Simulation summary

Crystal & Space group & Case & Theory & Remark & Result & experiment \\
\hline
antiperovskite Ti3InC & Pm-3m & - & DFT (LDA) & - & mean atomic volume 14.4 A^3/atom & - \\
CuIrTi4 & P4/mmm, No. 123 & - & DFT (r2SCAN) & - & lowest zone-centre optic mode frequency (negative when imaginary) 97.69 cm^-1 & - \\
AgCsTe & P4/nmm, No. 129 & - & PET-OMAD-S (machine-learned potential) & - & lowest zone-centre optic mode frequency (negative when imaginary) 15.94 cm^-1 & - \\
TaBiSr2O6 & Fm-3m, No. 225 & - & DFT-PBEsol & without LO-TO splitting & ω_max(Γ) 835 cm^-1 & - \\
Zn2Hg4S3Se3 & P3m1, No. 156 & - & MACE-MPA-0 (machine-learned potential) & - & bulk elastic modulus 46 GPa & - \\
Ba2MgCd3Ge4 & C222 & +1% biaxial strain in the (001) plane, other dimensions held & hybrid DFT (HSE06) & - & calculated energy gap 0.00 eV & - \\
CdSb2 & I4122, No. 98 & +0.75% biaxial strain in the (110) plane & SG4 & - & density of states within about 0.2 eV of the Fermi energy 0.131 states/eV per atom; total energy per atom referenced to zero strain 0.734 meV/atom; half-trace of the in-plane stress tensor (compression negative) 0.580 GPa & - \\
SrZrN2 & R-3m & +2.4% biaxial strain in the (0001) plane & DFT-PBEsol & - & calculated energy gap 0.30 eV & - \\
TiS3 & Cmcm, No. 63 & - & r2SCAN+rVV10 & - & mean atomic volume 18.9 A^3/atom & TiS3 (P21/m): volume = 18.12 Å³/atom (293 K, diffraction) \\
ReWMoS5Te & Cm, No. 8 & - & DFT (LDA) & - & density of states within about 0.4 eV of the Fermi energy 0.360 states/eV per atom; excess enthalpy over a mechanical mixture of Cm Mo2ReS5Te and Cm W2ReS5Te -6.561 meV/atom & - \\
Sn2PbSi & R3m & - & r2SCAN+rVV10 & - & mean atomic volume 32.1 A^3/atom & - \\
Li2GeI4 & C2/m & - & hybrid DFT (HSE06) & - & calculated Eg (direct) 2.817 eV & - \\